Calculated properties

As measured, unstrained TaAl3 (I4/mmm) has a band gap of 0 eV (metallic, no gap). We ran SCAN on D022 TaAl<sub>3</sub> (biaxial ε<sub>∥</sub> = +1%, (001) plane) and found that its theoretical electronic band gap is 0.00 eV. When unstrained Cu2SiS3 (phase not stated) is measured, the band gap is 2.56 eV. We ran B3LYP on Cu<sub>2</sub>SiS<sub>3</sub> (space group Cmc2<sub>1</sub>) (uniaxial strain ∥ [100]: -1%) and found that its theoretical electronic band gap is 2.72 eV. We ran evGW0@r2SCAN on KInCl<sub>3</sub> (potassium indium chloride) (space group R3) (biaxial ε<sub>∥</sub> = +1%, (0001) plane) and found that its theoretical electronic band gap is 4.59 eV. We ran hybrid DFT (HSE06) on intermetallic BaMg<sub>3</sub>La<sub>2</sub> (space group P4/mmm) (uniaxial strain ∥ [110]: -4.5%) and found that its theoretical electronic band gap is 0.00 eV. Experiment gives unstrained TiTe2 (P-3m1) a band gap of 0 eV (metallic, no gap). We ran HSE06+D3(BJ) on 1T-TiTe<sub>2</sub> (under +1.5% shear between [1-100] and [0001]) and found that its theoretical electronic band gap is 0.00 eV. When ScInAl<sub>2</sub>N<sub>4</sub> (scandium indium aluminum nitride) (space group C2/m) (external pressure of 6 GPa) is calculated with HSE03, the theoretical electronic band gap is 2.97 eV. When CdGdNiGe<sub>2</sub> (cadmium gadolinium nickel germanide) (space group F222) is calculated with hybrid DFT (HSE06), the theoretical electronic band gap is 0.00 eV. Experiment gives unstrained InSe (P-6m2) a band gap of 1.31 eV (4 K, near-band-edge photoluminescence peak). We ran r2SCAN+D3(BJ) on epsilon-InSe (space group P-6m2) (+2.4% uniaxial strain along [0001], other dimensions held) and found that its theoretical electronic band gap is 0.97 eV.